Q: What does DD-PBE0 give for Ca$_{2}$CdSbBi in No. 36?
A: The calculated smallest direct gap is 0.500 eV.

Task: estimate the HSE06 result for CsBaBr$_{3}$ in No. 62.
Answer: calculated smallest direct gap 5.524 eV

Task: estimate the HSE06 result for AlVO$_{4}$ in No. 13.
Answer: calculated smallest direct gap 2.960 eV

Q: What does HSE06 give for Cs3AuSeS in R3c?
A: The calculated smallest direct gap is 2.944 eV.

Q: What does HSE06 give for Cd2STe in P3m1?
A: The calculated smallest direct gap is 0.893 eV.

Task: estimate the HSE06 result for ScSb$_{3}$STe$_{5}$ in No. 160.
Answer: calculated smallest direct gap 0.714 eV and hole mass (harmonic mean over directions) 0.396 m_e

Q: What does WC give for Ba$_{2}$CaSnTe$_{4}$ in No. 10?
A: The calculated smallest direct gap is 1.700 eV.

Q: What does HSE06 give for Cs$_{5}$H$_{4}$F in No. 166?
A: The calculated smallest direct gap is 3.537 eV and the hole mass (harmonic mean over directions) is 1.167 m_e.

Q: What does DSH give for ordered Mg$_{0.5}$Zn$_{0.5}$S$_{0.5}$Se$_{0.5}$ in No. 160 (biaxially strained by -2.4% in the (10$\bar{1}$0) plane)?
A: The calculated smallest direct gap is 3.701 eV.

Task: estimate the HSE06 result for Ca2HgF6 in Immm (+2.4% biaxial strain in the (001) plane, other dimensions held).
Answer: calculated smallest direct gap 5.035 eV

Q: What does r2SCANh give for ordered NaTa$_{0.5}$Nb$_{2.5}$O$_{8}$ in No. 1?
A: The calculated smallest direct gap is 4.298 eV.

Task: estimate the HSE06 result for MgTlBi in No. 216.
Answer: calculated smallest direct gap 0.633 eV

Q: What does HSE06 give for CdBeZn$_{2}$S$_{4}$ in No. 156?
A: The calculated smallest direct gap is 2.951 eV.

Task: estimate the PBEsol+D3(BJ) result for SrCaZnN$_{2}$ in No. 107.
Answer: calculated smallest direct gap 0.822 eV

Task: estimate the HSE06 result for Be4ZnSe5 in I-4m2.
Answer: calculated smallest direct gap 3.495 eV

Task: estimate the rSCAN result for ordered Al$_{1.5}$Ga$_{0.5}$O$_{3}$ in No. 7 ([010] axis strained uniaxially by -1%).
Answer: calculated smallest direct gap 5.343 eV
As measured, Al1.5Ga0.5O3 (alloy, R-3c) has a band gap of 7.88 eV (film, XPS energy-loss onset).

Q: What does M06-2X give for CdIn4P4Se in R3m?
A: The calculated smallest direct gap is 3.589 eV.

Q: What does HSE06 give for CuAlS$_{2}$ in No. 115?
A: The calculated smallest direct gap is 2.808 eV.
In the lab, CuAlS2 (chalcopyrite, I-42d) shows a band gap of 3.35 eV.

Task: estimate the PBEsol result for AlGa$_{2}$PSb$_{2}$ in No. 119 (with the lattice vectors of AlGa$_{2}$PAs$_{2}$).
Answer: calculated smallest direct gap 0.335 eV

Task: estimate the HISS result for MnSiO$_{3}$ in No. 148 (biaxially strained by +1.6% in the (0001) plane, cell otherwise fixed).
Answer: calculated smallest direct gap 6.562 eV, largest spin moment on one atom 4.376 μB, energy relative to the unstrained cell 8.741 meV/atom and mean in-plane stress, positive in tension 9.086 GPa

Task: estimate the HSE06 result for CaMg$_{3}$Se$_{4}$ in No. 8 (under 3 GPa).
Answer: calculated smallest direct gap 2.796 eV

Task: estimate the HSE06 result for AgInTe$_{2}$ in No. 121.
Answer: calculated smallest direct gap 1.754 eV
Experiment gives AgInTe2 (I-42d) a smallest direct gap of 1.12 eV (300 K, absorption).

Q: What does HSE06 give for ordered Ba$_{0.5}$Sr$_{0.5}$CaGe in No. 31?
A: The calculated smallest direct gap is 0.795 eV.

Q: What does HSE06 give for HgGa$_{2}$Se$_{2}$Te$_{2}$ in No. 5?
A: The calculated smallest direct gap is 1.453 eV.